HfTaGe2 in P4/mmm, No. 123; LDA; heat of formation: -0.3 eV per atom
Rh3Pb2Te2 in R-3m, No. 166; MACE-MPA-0 (machine-learned potential); heat of formation: -0.2 eV per atom
KBa2PCl2 in P-6m2, No. 187; PET-OMat-S (machine-learned potential); V/N: 36 Å³/atom
K2Hf2O5 in Pnna, No. 52; PBEsol; cell parameter a: 5.781 Å; unit-cell edge length b: 10.64 Å; cell parameter along the c axis: 8.652 Å; D_calc: 6.428 g/cm³; mean distance to the closest neighbouring atom: 2.144 Å; shortest K nearest-neighbour distance: 2.534 Å
Pt8Ga2Te in P4/mmm, No. 123; SevenNet-0 (machine-learned potential); K0: 163 GPa
SnO, sheet; LDA (remark: doubtful: it relaxed to a cell whose proportions differ from the given one's by over 8%); electron affinity (EA): 3.3 eV
ordered MoSe0.25S1.75 in Cm, No. 8; r2SCAN; directional harmonic mean hole mass ⟨1/mh*⟩⁻¹: 0.698 m_e
K2AgFeF6 in Fm-3m, No. 225, keeping the K2AgTlF6 lattice; PBEsol; calculated band-gap energy: 0.8 eV
CuSiO3 in Ibam, No. 72; PBE; maximum atom-resolved spin moment: 0.647 Bohr magnetons
NiSi in P63/mmc, No. 194, initialized in the wurtzite phase; PBEsol; V/N: 15 Å³/atom; vs measured: NiSi (Pnma): volume = 12.10 Å³/atom (diffraction)
cubic PbTiO3 in Pm-3m, No. 221, optimization started from an orthorhombic Pmmm cell; PBE; K0: 172 GPa; vs measured: PbTiO3 (P4mm): bulk modulus = 81.56 GPa
D022 ZrAl3; LDA; calculated band-gap energy: 0.0 eV; vs measured: ZrAl3 (tetragonal, I4/mmm): band gap = 0 eV (a metal, no gap)